Relaxed structures from a DFT study of interstitial Ru in MoS2 (R3m)

They can include metastable forms and reference structures, such as a clean host or a free molecule. Learned potentials proposed many of the starting structures, and made any amorphous part.

A periodic cell (Mo32RuS64, charge -1, atomic moments summing to 0.8 μB), relaxed in r2SCAN+rVV10:
97
Lattice="-12.7017 0 0 -6.3508 -11 0 -6.3508 -3.6667 12.3898" pbc="T T T"
Mo -15.875 -11.008 0.034
Mo -12.704 -11.008 0.034
Mo -14.29 -8.254 0.02
Mo -11.112 -8.25 0.034
Mo -7.939 -8.255 0.049
Mo -17.468 -8.25 0.033
Mo -15.882 -5.504 0.035
Mo -12.698 -5.505 0.035
Mo -9.526 -5.504 0.019
Mo -6.351 -5.504 0.019
Mo -7.938 -2.754 0.019
Mo -19.025 -10.987 0.115
Mo -9.555 -10.987 0.115
Mo -14.29 -2.786 0.116
Mo -11.113 -2.755 0.051
Mo -4.763 -2.754 0.051
S -15.872 -9.167 1.577
S -12.708 -9.167 1.578
S -9.536 -9.133 1.625
S -6.342 -9.134 1.624
S -14.29 -6.429 1.578
S -11.109 -6.418 1.581
S -7.939 -6.408 1.579
S -4.767 -6.419 1.58
S -12.674 -3.699 1.626
S -9.514 -3.678 1.58
S -6.363 -3.678 1.58
S -3.202 -3.698 1.626
S -11.077 -0.931 1.625
S -7.939 -0.925 1.58
S -4.8 -0.931 1.625
S -1.588 -0.919 1.656
S -19.051 -11.001 4.622
S -15.874 -10.981 4.609
S -12.706 -10.981 4.608
S -9.528 -11 4.621
S -17.445 -8.259 4.608
S -14.29 -8.253 4.623
S -11.135 -8.259 4.608
S -7.939 -8.265 4.603
S -15.862 -5.515 4.607
S -12.718 -5.515 4.609
S -9.536 -5.506 4.601
S -6.342 -5.506 4.601
S -14.289 -2.752 4.621
S -11.127 -2.744 4.603
S -7.939 -2.741 4.601
S -4.75 -2.743 4.603
Mo -19.044 -7.351 6.144
Mo -9.537 -7.351 6.143
Mo -11.134 -4.583 6.143
Mo -7.94 -4.586 6.12
Mo -4.744 -4.583 6.143
Mo -9.539 -1.819 6.143
Mo -6.34 -1.818 6.143
Mo -17.461 -10.082 6.169
Mo -14.29 -10.081 6.176
Mo -11.119 -10.082 6.169
Mo -7.939 -10.086 6.171
Mo -15.874 -7.336 6.175
Mo -12.708 -7.337 6.176
Mo -14.291 -4.589 6.168
Mo -12.704 -1.833 6.172
Mo -3.174 -1.833 6.171
S -19.052 -11 7.728
S -15.882 -11 7.724
S -12.697 -11.001 7.724
S -9.528 -11.001 7.728
S -17.465 -8.254 7.723
S -14.291 -8.252 7.735
S -11.114 -8.256 7.723
S -7.939 -8.239 7.709
S -15.874 -5.498 7.723
S -12.707 -5.498 7.722
S -9.592 -5.539 7.738
S -6.285 -5.538 7.737
S -14.29 -2.753 7.728
S -11.105 -2.757 7.71
S -4.774 -2.757 7.71
S -7.938 -2.673 7.738
Ru -7.938 -4.582 8.842
S -15.874 -12.861 10.898
S -12.706 -12.862 10.897
S -22.234 -12.841 10.862
S -19.047 -12.841 10.863
S -20.64 -10.081 10.863
S -17.468 -10.089 10.859
S -14.289 -10.101 10.861
S -11.111 -10.088 10.858
S -19.071 -7.323 10.901
S -15.888 -7.331 10.861
S -12.689 -7.331 10.861
S -9.506 -7.321 10.899
S -17.486 -4.58 10.899
S -14.288 -4.585 10.858
S -11.091 -4.579 10.899
S -7.939 -4.586 11.015

A periodic cell (Mo32RuS64, charge +1, atomic moments summing to 0.9 μB), relaxed in r2SCAN+rVV10:
97
Lattice="-12.7017 0 0 -6.3508 -11 0 -6.3508 -3.6667 12.3898" pbc="T T T"
S -15.879 -9.167 1.538
S -12.701 -9.18 1.533
S -9.527 -9.181 1.535
S -6.348 -9.167 1.538
S -14.287 -6.423 1.543
S -11.115 -6.427 1.539
S -7.943 -6.424 1.546
S -4.762 -6.423 1.549
S -12.701 -3.667 1.545
S -9.53 -3.668 1.547
S -6.345 -3.664 1.53
S -3.184 -3.662 1.526
S -11.113 -0.909 1.539
S -7.942 -0.909 1.547
S -4.763 -0.942 1.51
S -1.583 -0.91 1.548
S -19.057 -10.988 4.623
S -15.873 -10.987 4.62
S -12.687 -10.989 4.638
S -9.54 -10.99 4.64
S -14.308 -8.251 4.6
S -11.113 -8.259 4.611
S -7.918 -8.252 4.6
S -17.464 -8.241 4.617
S -15.88 -5.481 4.623
S -12.72 -5.476 4.591
S -9.506 -5.476 4.586
S -6.344 -5.482 4.621
S -14.302 -2.739 4.629
S -11.114 -2.71 4.596
S -7.924 -2.737 4.625
S -4.762 -2.735 4.637
Mo -12.716 -7.317 6.125
Mo -9.51 -7.316 6.123
Mo -11.111 -4.557 6.116
Mo -19.054 -12.823 6.172
Mo -15.875 -12.821 6.17
Mo -12.7 -12.819 6.191
Mo -9.527 -12.82 6.195
Mo -17.465 -10.072 6.174
Mo -14.287 -10.07 6.176
Mo -11.115 -10.073 6.209
Mo -7.942 -10.069 6.178
Mo -15.878 -7.321 6.169
Mo -6.35 -7.321 6.168
Mo -14.296 -4.571 6.181
Mo -7.932 -4.57 6.175
Mo -4.763 -4.572 6.184
S -19.053 -10.99 7.729
S -15.876 -10.99 7.728
S -12.708 -10.988 7.746
S -9.521 -10.988 7.747
S -17.465 -8.237 7.727
S -14.281 -8.228 7.716
S -7.946 -8.227 7.716
S -11.11 -8.139 7.712
S -15.877 -5.491 7.733
S -12.643 -5.504 7.703
S -9.574 -5.503 7.699
S -6.351 -5.49 7.73
S -14.285 -2.741 7.736
S -11.113 -2.75 7.711
S -7.942 -2.741 7.732
S -4.765 -2.743 7.746
Ru -11.122 -6.478 9.452
S -22.228 -12.831 10.817
S -19.058 -12.834 10.819
S -15.87 -12.834 10.819
S -12.7 -12.831 10.818
S -20.634 -10.093 10.823
S -17.464 -10.085 10.824
S -14.297 -10.095 10.824
S -11.116 -10.086 10.821
S -12.773 -7.376 10.8
S -9.463 -7.369 10.798
S -19.043 -7.333 10.826
S -15.888 -7.335 10.827
S -17.464 -4.583 10.82
S -14.305 -4.588 10.811
S -11.112 -4.553 10.782
S -7.921 -4.585 10.809
Mo -20.64 -11.921 12.374
Mo -17.465 -11.927 12.369
Mo -14.29 -11.921 12.376
Mo -11.113 -11.916 12.37
Mo -19.054 -9.169 12.377
Mo -15.878 -9.169 12.379
Mo -12.703 -9.183 12.379
Mo -9.529 -9.182 12.374
Mo -17.465 -6.414 12.381
Mo -14.304 -6.402 12.384
Mo -11.117 -6.437 12.365
Mo -7.926 -6.396 12.381
Mo -15.879 -3.664 12.369
Mo -12.725 -3.682 12.362
Mo -9.501 -3.683 12.365
Mo -6.348 -3.664 12.37

A periodic cell (Mo16RuS32, charge -1, atomic moments summing to 0.9 μB), relaxed in r2SCAN+rVV10 with forces of up to 0.16 eV/Å left:
49
Lattice="6.3508 -3.6667 -6.1949 0 7.3333 -6.1949 6.3508 3.6667 6.1949" pbc="T T T"
S 6.343 -1.706 -7.788
S 1.7 6.343 -7.796
S 11.067 6.391 -7.782
S 4.762 0.94 -7.689
S 7.933 0.941 -7.709
S 3.202 3.649 -7.688
S 6.357 3.66 -7.689
S 9.522 3.668 -7.71
S 4.792 6.397 -7.705
S 7.938 6.409 -7.711
Mo 7.947 -0.895 -6.158
Mo 9.523 1.84 -6.155
Mo 3.194 7.323 -6.164
Mo 6.363 7.327 -6.159
Mo 9.524 7.35 -6.161
Mo 4.747 -0.895 -6.136
Mo 3.186 1.834 -6.122
Mo 6.357 1.835 -6.131
Mo 1.599 4.556 -6.143
Mo 4.78 4.576 -6.134
Mo 7.947 4.58 -6.149
S 6.357 -1.85 -4.622
S 4.769 0.916 -4.566
S 7.953 0.919 -4.584
S 3.182 3.668 -4.571
S 6.37 3.667 -4.575
S 9.544 3.672 -4.596
S 1.58 6.423 -4.626
S 4.774 6.422 -4.591
S 7.955 6.422 -4.596
S 11.152 6.433 -4.644
S 3.152 1.821 -1.537
S 6.356 1.812 -1.545
S 9.546 1.84 -1.529
S 4.747 4.592 -1.543
S 7.963 4.593 -1.517
S 6.368 7.344 -1.535
Mo 0.032 0.015 0.02
Mo 4.762 2.741 -0.017
Mo 7.935 2.739 0.002
Mo 6.348 5.501 -0.003
Mo 4.782 8.233 0.031
S 3.192 1.834 1.571
S 9.509 1.832 1.589
S 6.339 1.886 1.582
S 4.799 4.547 1.571
S 7.866 4.54 1.603
S 6.348 7.316 1.585
Ru 6.417 3.702 3.45

A periodic cell (Mo16RuS32, net moment 2 μB), relaxed in HSE06:
49
Lattice="6.3508 -3.6667 -6.1949 0 7.3333 -6.1949 6.3508 3.6667 6.1949" pbc="T T T"
Ru 7.938 4.565 -9.036
S 6.265 3.617 -7.788
Mo 7.94 4.581 -6.253
Mo 4.762 -0.917 -6.178
Mo 3.176 1.831 -6.174
Mo 6.354 1.814 -6.199
Mo 1.59 4.583 -6.174
Mo 4.75 4.594 -6.2
S 6.41 -1.863 -4.674
S 7.941 0.902 -4.672
S 6.377 3.682 -4.699
S 9.503 3.682 -4.699
S 4.75 6.425 -4.674
S 7.94 6.386 -4.702
S 11.131 6.425 -4.674
S 1.59 6.49 -4.668
S 4.772 0.916 -4.644
S 3.184 3.672 -4.643
S 4.772 -0.923 -1.56
S 7.939 -0.823 -1.606
S 3.196 1.846 -1.557
S 12.684 1.846 -1.556
S 1.589 4.597 -1.559
S 3.263 7.284 -1.594
S 7.94 10.061 -1.554
S 6.351 1.851 -1.527
S 9.53 1.851 -1.527
S 4.784 4.573 -1.523
S 7.941 4.582 -1.511
S 11.097 4.573 -1.522
S 6.375 7.325 -1.522
S 9.505 7.324 -1.522
Mo 3.18 -0.001 -0.045
Mo 6.335 0.003 -0.01
Mo 9.546 0.003 -0.01
Mo 4.769 2.749 0.015
Mo 7.941 2.745 0.017
Mo 1.59 2.757 -0.046
Mo 3.176 5.481 -0.005
Mo 6.354 5.498 0.021
Mo 4.78 8.261 -0.005
S 3.122 1.804 1.521
S 6.35 1.822 1.545
S 9.531 1.821 1.546
S 4.758 4.583 1.549
S 7.94 4.577 1.558
S 6.346 7.339 1.551
S 4.758 2.744 4.634
Mo 6.35 3.665 6.15

A periodic cell (Mo16RuS32, charge -1, net moment 1 μB), relaxed in HSE06:
49
Lattice="6.3508 -3.6667 -6.1949 0 7.3333 -6.1949 6.3508 3.6667 6.1949" pbc="T T T"
Mo 6.37 3.676 -12.322
S 6.361 3.677 -7.744
S 9.548 3.695 -7.722
S 7.981 6.419 -7.725
S 11.114 6.412 -7.596
Mo 6.35 1.835 -6.219
Mo 9.509 1.847 -6.225
Mo 4.763 4.586 -6.217
Mo 7.947 4.587 -6.194
Mo 11.114 4.557 -6.129
Mo 9.507 7.343 -6.128
S 4.762 0.928 -4.679
S 7.938 0.915 -4.69
S 3.182 3.664 -4.678
S 6.343 3.664 -4.678
S 4.762 6.425 -4.693
S 6.356 -1.794 -4.639
S 9.499 3.639 -4.637
S 1.621 6.406 -4.639
S 7.905 6.407 -4.64
S 11.113 6.414 -4.597
S 4.761 -0.924 -1.57
S 3.162 1.827 -1.565
S 6.36 1.827 -1.565
S 1.578 4.59 -1.568
S 4.761 4.596 -1.561
S 7.945 4.59 -1.568
S 9.541 1.799 -1.528
S 12.684 1.798 -1.528
S 11.113 4.572 -1.548
S 9.513 7.344 -1.549
S 6.327 7.361 -1.526
S 7.893 10.086 -1.53
Mo 4.762 2.746 -0.061
Mo 3.166 -0.022 -0.037
Mo 6.359 -0.022 -0.038
Mo 11.114 2.743 0.001
Mo 1.566 2.755 -0.035
Mo 7.958 2.755 -0.035
Mo 6.366 5.513 -0.03
Mo 9.526 5.502 -0.024
Mo 7.929 8.254 0.001
S 3.107 1.8 1.533
S 6.414 1.801 1.531
S 4.762 4.642 1.535
S 7.937 4.581 1.506
S 9.519 1.872 1.554
S 6.377 7.306 1.558
Ru 4.761 2.734 2.624

A periodic cell (Mo16RuS32, charge -2), relaxed in HSE06 with forces of up to 0.16 eV/Å left:
49
Lattice="6.3508 -3.6667 -6.1949 0 7.3333 -6.1949 6.3508 3.6667 6.1949" pbc="T T T"
Mo 6.366 3.672 -12.325
S 6.362 3.678 -7.75
S 9.552 3.692 -7.725
S 7.982 6.423 -7.729
S 11.114 6.41 -7.625
Mo 7.915 -0.9 -6.228
Mo 6.348 1.836 -6.225
Mo 9.499 1.844 -6.23
Mo 4.763 4.588 -6.223
Mo 7.95 4.588 -6.202
Mo 3.169 7.305 -6.234
Mo 6.355 7.305 -6.235
Mo 11.113 4.559 -6.131
Mo 9.51 7.338 -6.131
S 4.762 0.928 -4.684
S 7.932 0.92 -4.687
S 3.181 3.665 -4.688
S 6.344 3.666 -4.687
S 4.763 6.422 -4.692
S 6.354 -1.796 -4.645
S 9.496 3.636 -4.646
S 1.622 6.404 -4.645
S 7.903 6.405 -4.646
S 11.113 6.41 -4.6
S 4.761 -0.921 -1.573
S 1.574 4.588 -1.571
S 7.949 4.589 -1.572
S 11.113 4.57 -1.555
S 9.512 7.345 -1.555
S 3.179 1.838 -1.545
S 6.343 1.838 -1.546
S 9.536 1.796 -1.529
S 12.691 1.795 -1.528
S 4.761 4.575 -1.544
S 6.322 7.358 -1.53
S 7.892 10.09 -1.534
Mo 4.761 2.746 -0.015
Mo 11.114 2.742 -0.006
Mo 7.96 2.766 -0.036
Mo 6.378 5.51 -0.036
Mo 9.529 5.502 -0.031
Mo 7.926 8.255 -0.007
S 9.52 1.87 1.549
S 7.944 4.586 1.508
S 6.38 7.301 1.549
S 3.083 1.786 1.577
S 6.438 1.787 1.574
S 4.762 4.677 1.577
Ru 4.762 2.739 2.59

A periodic cell (Mo16RuS32, charge +4), relaxed in HSE06:
49
Lattice="6.3508 -3.6667 -6.1949 0 7.3333 -6.1949 6.3508 3.6667 6.1949" pbc="T T T"
Ru 7.941 4.573 -9.092
S 6.316 3.621 -7.744
Mo 7.941 4.557 -6.259
Mo 3.178 1.808 -6.164
Mo 6.362 1.784 -6.229
Mo 1.589 4.559 -6.152
Mo 4.742 4.573 -6.233
Mo 3.184 7.306 -6.23
Mo 4.759 -0.937 -6.147
S 7.94 0.892 -4.675
S 6.355 3.647 -4.717
S 9.525 3.647 -4.715
S 3.194 3.653 -4.65
S 4.765 6.396 -4.683
S 7.94 6.392 -4.714
S 11.116 6.397 -4.682
S 6.433 -1.896 -4.646
S 4.78 0.907 -4.645
S 1.59 6.475 -4.645
S 4.751 -0.925 -1.572
S 7.94 -0.882 -1.552
S 1.59 4.539 -1.574
S 3.203 1.829 -1.535
S 12.677 1.829 -1.534
S 6.346 1.864 -1.513
S 9.535 1.863 -1.513
S 4.799 4.534 -1.514
S 11.081 4.533 -1.515
S 7.94 4.561 -1.502
S 3.215 7.287 -1.548
S 6.399 7.295 -1.516
S 9.48 7.295 -1.517
S 7.94 10.038 -1.533
Mo 6.328 -0.013 -0.034
Mo 9.553 -0.014 -0.033
Mo 1.59 2.731 -0.034
Mo 4.771 2.729 0.048
Mo 7.941 2.729 0.038
Mo 3.168 5.45 -0.033
Mo 6.353 5.475 0.032
Mo 4.787 8.24 -0.035
Mo 6.346 10.972 -0.034
S 3.098 1.771 1.548
S 4.751 4.574 1.55
S 6.337 7.32 1.545
S 6.352 1.794 1.553
S 9.529 1.794 1.553
S 7.941 4.563 1.576
S 4.779 2.741 4.624

A periodic cell (Mo16RuS32, charge +3, net moment 1 μB), relaxed in HSE06:
49
Lattice="6.3508 -3.6667 -6.1949 0 7.3333 -6.1949 6.3508 3.6667 6.1949" pbc="T T T"
Ru 7.939 4.567 -9.2
S 6.328 3.633 -7.791
Mo 6.366 1.793 -6.266
Mo 4.753 4.584 -6.266
Mo 7.94 4.563 -6.258
S 6.423 -1.89 -4.708
S 4.777 0.905 -4.696
S 7.939 0.89 -4.72
S 6.352 3.648 -4.736
S 9.527 3.648 -4.735
S 3.194 3.654 -4.694
S 4.762 6.402 -4.724
S 7.939 6.4 -4.74
S 11.117 6.403 -4.724
S 1.589 6.471 -4.709
S 4.755 -0.931 -1.625
S 7.939 -0.907 -1.601
S 3.199 1.828 -1.595
S 6.345 1.849 -1.571
S 9.534 1.848 -1.571
S 4.788 4.546 -1.566
S 11.091 4.545 -1.566
S 1.589 4.552 -1.621
S 7.939 4.569 -1.556
S 3.2 7.299 -1.596
S 6.383 7.305 -1.566
S 9.495 7.305 -1.566
S 7.939 10.034 -1.59
Mo 3.184 -0.025 -0.09
Mo 6.328 -0.02 -0.079
Mo 9.551 -0.02 -0.079
Mo 1.589 2.736 -0.089
Mo 3.163 5.46 -0.071
Mo 4.775 8.25 -0.07
Mo 4.77 2.732 -0.015
Mo 7.94 2.729 -0.025
Mo 11.109 2.732 -0.015
Mo 6.35 5.482 -0.02
Mo 9.53 5.482 -0.02
Mo 7.94 8.223 -0.009
S 3.107 1.776 1.486
S 6.354 1.796 1.495
S 9.526 1.796 1.495
S 4.751 4.571 1.499
S 7.94 4.561 1.519
S 6.335 7.321 1.501
S 4.773 2.735 4.571
S 6.328 5.494 4.601
Mo 6.344 3.642 6.105

A periodic cell (Mo16RuS32, charge +2, net moment 2 μB), relaxed in HSE06:
49
Lattice="6.3508 -3.6667 -6.1949 0 7.3333 -6.1949 6.3508 3.6667 6.1949" pbc="T T T"
Ru 7.939 4.529 -9.168
S 6.293 3.624 -7.773
Mo 6.346 1.796 -6.254
Mo 7.939 4.546 -6.243
Mo 4.746 4.579 -6.235
S 6.393 -1.847 -4.736
S 4.766 0.889 -4.699
S 7.94 0.885 -4.726
S 3.186 3.646 -4.678
S 6.349 3.64 -4.716
S 9.529 3.64 -4.716
S 4.763 6.419 -4.715
S 7.939 6.395 -4.741
S 11.117 6.418 -4.714
S 1.59 6.487 -4.705
S 4.751 -0.945 -1.613
S 7.939 -0.938 -1.599
S 3.196 1.827 -1.615
S 6.352 1.829 -1.594
S 9.528 1.828 -1.593
S 1.588 4.58 -1.612
S 4.792 4.56 -1.58
S 7.94 4.575 -1.564
S 11.087 4.559 -1.579
S 3.232 7.292 -1.577
S 6.382 7.316 -1.553
S 9.496 7.315 -1.553
S 7.939 10.041 -1.578
Mo 3.187 -0.01 -0.086
Mo 6.33 -0.026 -0.081
Mo 9.549 -0.027 -0.08
Mo 1.59 2.745 -0.105
Mo 4.778 2.733 -0.052
Mo 3.182 5.463 -0.06
Mo 7.94 2.723 -0.048
Mo 11.102 2.733 -0.049
Mo 6.354 5.481 -0.022
Mo 9.526 5.48 -0.021
Mo 4.782 8.246 -0.04
Mo 7.94 8.23 0.005
S 3.139 1.82 1.457
S 6.353 1.8 1.476
S 9.526 1.8 1.477
S 7.939 4.548 1.507
S 4.762 4.556 1.494
S 6.342 7.313 1.516
S 4.777 2.722 4.583
S 6.332 5.494 4.582
Mo 6.342 3.656 6.11

A periodic cell (Mo16RuS32, charge +2), relaxed in HSE06 with forces of up to 0.15 eV/Å left:
49
Lattice="6.3508 -3.6667 -6.1949 0 7.3333 -6.1949 6.3508 3.6667 6.1949" pbc="T T T"
Ru 7.939 4.558 -9.256
S 6.346 3.643 -7.787
Mo 6.371 1.796 -6.251
Mo 4.759 4.587 -6.25
Mo 7.94 4.564 -6.205
S 6.434 -1.898 -4.733
S 4.776 0.901 -4.694
S 7.94 0.879 -4.716
S 6.351 3.648 -4.711
S 9.528 3.648 -4.711
S 3.19 3.654 -4.69
S 4.749 6.409 -4.722
S 7.94 6.401 -4.713
S 11.13 6.409 -4.722
S 1.59 6.492 -4.738
S 4.774 -0.943 -1.623
S 7.939 -0.928 -1.595
S 3.202 1.832 -1.612
S 6.345 1.832 -1.568
S 9.533 1.832 -1.568
S 1.588 4.576 -1.621
S 4.777 4.555 -1.563
S 7.939 4.57 -1.558
S 11.102 4.555 -1.563
S 3.183 7.308 -1.592
S 6.371 7.311 -1.562
S 9.507 7.31 -1.562
S 7.939 10.028 -1.608
Mo 3.187 -0.023 -0.116
Mo 6.331 -0.028 -0.062
Mo 9.549 -0.028 -0.062
Mo 1.589 2.742 -0.112
Mo 3.158 5.462 -0.056
Mo 4.77 8.253 -0.055
Mo 4.767 2.73 -0.019
Mo 7.94 2.726 -0.029
Mo 11.113 2.73 -0.018
Mo 6.348 5.483 -0.021
Mo 9.532 5.483 -0.021
Mo 7.94 8.227 -0.012
S 3.095 1.768 1.461
S 6.353 1.8 1.495
S 9.526 1.8 1.496
S 4.752 4.567 1.5
S 7.939 4.559 1.515
S 6.338 7.321 1.505
S 4.754 2.724 4.572
S 6.325 5.498 4.584
Mo 6.342 3.643 6.08

A periodic cell (Mo16RuS32, charge +1, net moment 3 μB), relaxed in HSE06 with forces of up to 0.13 eV/Å left:
49
Lattice="6.3508 -3.6667 -6.1949 0 7.3333 -6.1949 6.3508 3.6667 6.1949" pbc="T T T"
Ru 7.939 4.561 -9.128
S 6.303 3.62 -7.773
Mo 6.348 1.796 -6.245
Mo 4.746 4.568 -6.243
Mo 7.94 4.564 -6.237
S 6.382 -1.867 -4.74
S 4.763 0.893 -4.699
S 7.94 0.878 -4.719
S 3.175 3.647 -4.697
S 6.348 3.645 -4.718
S 9.531 3.645 -4.717
S 1.589 6.431 -4.737
S 4.748 6.407 -4.717
S 7.94 6.402 -4.718
S 11.132 6.407 -4.717
S 4.772 -0.942 -1.602
S 7.939 -0.879 -1.58
S 3.194 1.824 -1.611
S 6.354 1.832 -1.583
S 9.525 1.832 -1.583
S 1.588 4.576 -1.603
S 4.781 4.559 -1.581
S 7.939 4.564 -1.57
S 11.097 4.559 -1.581
S 3.224 7.287 -1.577
S 6.367 7.305 -1.58
S 9.512 7.304 -1.58
S 7.939 10.043 -1.608
Mo 3.181 -0.022 -0.094
Mo 6.338 -0.006 -0.051
Mo 9.542 -0.007 -0.051
Mo 1.589 2.737 -0.097
Mo 3.181 5.462 -0.05
Mo 4.774 2.735 -0.048
Mo 7.94 2.729 -0.037
Mo 11.106 2.735 -0.048
Mo 6.354 5.479 -0.036
Mo 9.526 5.479 -0.035
Mo 4.782 8.235 -0.049
Mo 7.94 8.22 -0.045
S 3.148 1.801 1.455
S 6.348 1.816 1.495
S 9.531 1.815 1.495
S 4.765 4.56 1.496
S 7.94 4.561 1.502
S 6.354 7.314 1.498
S 4.755 2.725 4.593
S 6.333 5.491 4.584
Mo 6.347 3.644 6.101

A periodic cell (Mo16RuS32, charge +1, net moment 1 μB), relaxed in HSE06 with forces of up to 0.20 eV/Å left:
49
Lattice="6.3508 -3.6667 -6.1949 0 7.3333 -6.1949 6.3508 3.6667 6.1949" pbc="T T T"
Ru 7.937 4.5 -9.173
S 6.276 3.617 -7.806
Mo 7.94 4.545 -6.262
Mo 6.353 1.8 -6.246
Mo 1.589 4.569 -6.185
Mo 4.751 4.587 -6.229
S 6.418 -1.864 -4.731
S 4.77 0.891 -4.693
S 7.94 0.883 -4.722
S 3.186 3.652 -4.675
S 6.365 3.653 -4.722
S 9.514 3.653 -4.723
S 4.755 6.423 -4.714
S 7.939 6.371 -4.747
S 11.124 6.423 -4.714
S 1.59 6.516 -4.712
S 4.763 -0.949 -1.613
S 7.938 -0.931 -1.632
S 3.198 1.834 -1.616
S 6.351 1.822 -1.583
S 9.528 1.822 -1.582
S 1.588 4.593 -1.612
S 4.784 4.56 -1.57
S 7.94 4.574 -1.56
S 11.094 4.56 -1.569
S 3.25 7.284 -1.612
S 7.939 10.042 -1.584
S 6.377 7.319 -1.548
S 9.502 7.318 -1.548
Mo 3.187 -0.008 -0.098
Mo 6.329 -0.033 -0.072
Mo 9.551 -0.034 -0.072
Mo 1.59 2.746 -0.111
Mo 3.176 5.467 -0.053
Mo 4.771 2.729 -0.041
Mo 7.94 2.722 -0.043
Mo 11.109 2.729 -0.039
Mo 6.353 5.481 -0.019
Mo 9.527 5.481 -0.019
Mo 4.778 8.254 -0.035
S 3.112 1.802 1.463
S 6.353 1.797 1.483
S 9.526 1.797 1.484
S 4.758 4.558 1.5
S 7.939 4.551 1.512
S 6.342 7.318 1.519
S 4.765 2.718 4.582
S 6.33 5.5 4.58
Mo 6.342 3.659 6.098

A periodic cell (Mo16RuS32, charge +1, net moment 1 μB), relaxed in DD-RSH-CAM with forces of up to 0.10 eV/Å left:
49
Lattice="6.3508 -3.6667 -6.1949 0 7.3333 -6.1949 6.3508 3.6667 6.1949" pbc="T T T"
Ru 7.937 4.493 -9.165
S 6.272 3.612 -7.805
Mo 7.94 4.546 -6.271
Mo 6.352 1.801 -6.247
Mo 1.589 4.57 -6.184
Mo 4.75 4.585 -6.231
S 7.939 6.371 -4.75
S 6.413 -1.862 -4.735
S 4.772 0.89 -4.692
S 7.94 0.883 -4.722
S 3.188 3.653 -4.672
S 6.367 3.656 -4.725
S 9.512 3.656 -4.726
S 4.756 6.422 -4.717
S 11.124 6.422 -4.717
S 1.59 6.514 -4.716
S 4.76 -0.949 -1.614
S 7.939 -0.912 -1.637
S 3.198 1.833 -1.617
S 6.351 1.824 -1.583
S 9.529 1.824 -1.582
S 1.588 4.592 -1.611
S 4.788 4.561 -1.567
S 7.94 4.574 -1.553
S 11.091 4.56 -1.566
S 3.254 7.279 -1.61
S 7.939 10.039 -1.584
S 6.381 7.317 -1.545
S 9.498 7.316 -1.545
Mo 3.187 -0.007 -0.097
Mo 6.33 -0.033 -0.074
Mo 9.549 -0.034 -0.074
Mo 1.59 2.748 -0.11
Mo 3.176 5.468 -0.053
Mo 4.773 2.73 -0.042
Mo 7.94 2.72 -0.04
Mo 11.107 2.729 -0.04
Mo 6.353 5.482 -0.014
Mo 9.527 5.482 -0.014
Mo 4.779 8.251 -0.037
S 3.118 1.805 1.459
S 6.351 1.794 1.482
S 9.528 1.793 1.483
S 7.939 4.548 1.514
S 4.756 4.557 1.501
S 6.34 7.32 1.522
S 4.768 2.719 4.581
S 6.33 5.5 4.579
Mo 6.343 3.66 6.099

A periodic cell (Mo16RuS32, net moment 2 μB), relaxed in DD-RSH-CAM:
49
Lattice="6.3508 -3.6667 -6.1949 0 7.3333 -6.1949 6.3508 3.6667 6.1949" pbc="T T T"
Ru 7.938 4.565 -9.035
S 6.263 3.617 -7.784
Mo 7.94 4.581 -6.253
Mo 4.762 -0.917 -6.179
Mo 3.176 1.831 -6.174
Mo 6.354 1.814 -6.198
Mo 1.59 4.583 -6.175
Mo 4.749 4.594 -6.199
S 6.41 -1.863 -4.676
S 7.941 0.901 -4.672
S 6.377 3.682 -4.699
S 9.504 3.682 -4.699
S 4.75 6.426 -4.674
S 7.94 6.386 -4.702
S 11.132 6.425 -4.675
S 1.59 6.49 -4.67
S 4.772 0.915 -4.644
S 3.183 3.673 -4.643
S 4.772 -0.923 -1.56
S 7.939 -0.822 -1.601
S 3.196 1.846 -1.558
S 12.684 1.846 -1.557
S 1.589 4.598 -1.558
S 3.264 7.284 -1.589
S 7.94 10.061 -1.555
S 6.351 1.851 -1.527
S 9.53 1.852 -1.526
S 4.784 4.574 -1.523
S 7.941 4.582 -1.511
S 11.096 4.573 -1.522
S 6.375 7.324 -1.522
S 9.505 7.324 -1.521
Mo 3.18 -0.001 -0.046
Mo 6.335 0.004 -0.009
Mo 9.546 0.003 -0.009
Mo 4.769 2.749 0.014
Mo 7.941 2.745 0.017
Mo 1.59 2.757 -0.048
Mo 3.176 5.481 -0.004
Mo 6.355 5.498 0.021
Mo 4.781 8.26 -0.005
S 3.122 1.805 1.518
S 6.35 1.822 1.545
S 9.531 1.822 1.546
S 4.758 4.582 1.549
S 7.941 4.577 1.558
S 6.347 7.339 1.551
S 4.757 2.744 4.635
Mo 6.351 3.666 6.148

A periodic cell (Mo16RuS32, charge -1, net moment 1 μB), relaxed in DD-RSH-CAM:
49
Lattice="6.3508 -3.6667 -6.1949 0 7.3333 -6.1949 6.3508 3.6667 6.1949" pbc="T T T"
Mo 6.371 3.676 -12.322
S 6.361 3.677 -7.744
S 9.548 3.694 -7.721
S 7.981 6.419 -7.725
S 11.114 6.412 -7.595
Mo 6.35 1.836 -6.219
Mo 9.51 1.847 -6.225
Mo 4.763 4.586 -6.217
Mo 7.947 4.587 -6.194
Mo 11.114 4.557 -6.129
Mo 9.507 7.342 -6.127
S 4.762 0.929 -4.679
S 7.938 0.915 -4.691
S 3.182 3.664 -4.679
S 6.343 3.664 -4.679
S 4.762 6.425 -4.694
S 6.356 -1.794 -4.64
S 9.499 3.639 -4.637
S 1.621 6.406 -4.64
S 7.905 6.407 -4.641
S 11.113 6.414 -4.597
S 4.761 -0.923 -1.569
S 3.163 1.827 -1.565
S 6.36 1.827 -1.565
S 1.578 4.59 -1.567
S 4.761 4.596 -1.561
S 7.945 4.59 -1.567
S 9.541 1.799 -1.527
S 12.685 1.798 -1.527
S 11.113 4.572 -1.548
S 9.513 7.344 -1.549
S 6.327 7.36 -1.526
S 7.893 10.086 -1.53
Mo 4.762 2.746 -0.063
Mo 3.166 -0.021 -0.037
Mo 6.359 -0.021 -0.038
Mo 11.114 2.743 0.001
Mo 1.567 2.754 -0.035
Mo 7.957 2.754 -0.035
Mo 6.365 5.513 -0.029
Mo 9.526 5.502 -0.024
Mo 7.929 8.254 0.001
S 3.108 1.8 1.533
S 6.414 1.801 1.532
S 4.762 4.642 1.535
S 7.937 4.581 1.505
S 9.519 1.872 1.554
S 6.377 7.306 1.557
Ru 4.762 2.734 2.623
